DFT results

Crystal & Space group & Case & Method & Remark & Result & experiment \\
\hline
ordered AlP$_{0.5}$As$_{0.5}$ & R-3m & - & HSE & - & calculated band gap 0.96 eV & - \\
ordered In$_{0.5}$Ga$_{0.5}$Te$_{0.5}$S$_{2.5}$ & P1 & - & HSE & doubtful: it includes the strain energy of another functional's geometry & enthalpy of mixing ΔH$_{mix}$ from the P1 end members In$_2$TeS$_5$ and Ga$_2$TeS$_5$ -0.242 meV per atom & - \\
indium monosulfide & Pnnm & - & r²SCAN & - & lattice parameter a 4.707 Å; b-axis length 10.66 Å; c 3.963 Å; density 4.907 g/cm3; nearest-neighbor distance averaged over all atoms 2.525 Å & a = 4.443, b = 10.642, c = 3.94 Å (diffraction, on the paper's own axes), density = 5.2 g/cm³ (orthorhombic, 298 K) \\
reidite (ZrSiO4) & I41/a & at 5 GPa & GGA-PBEsol & - & total (electronic + ionic) dielectric constant 15.4 & ZrSiO4 (phase not stated) at ambient pressure: static permittivity = 12 (293 K) \\
RbNaZnF$_6$ & P312 & - & r²SCAN & doubtful: a missing or small moment may come from starting with too little spin, or none & ΔH$_f$ -2.11 eV atom⁻¹ & - \\
Ba2BiSbO5 & P21 & - & HSE & - & Hill-averaged shear modulus G$_H$ 22.24 GPa; E$_{VRH}$ 56.96 GPa; maximum zone-centre vibrational frequency of the computational cell 661.8 cm⁻¹; enthalpy of mixing ΔH$_{mix}$ from the P21/c end members Ba$_2$Bi$_2$O$_5$ and Ba$_2$Sb$_2$O$_5$ -6.543 meV per atom; Poisson's ratio (Hill) 0.281; polycrystalline longitudinal sound velocity 3.264 km/s & - \\
GaIn3As3Sb & Cm & - & r²SCAN & - & mean distance between the indium site and the 4 closest atoms 2.679 Å & - \\
SrAgIn2Sn & I4mm & - & r²SCAN & - & out-of-plane (c-axis) ρλ product 101.5 10⁻¹⁶ Ω m² & - \\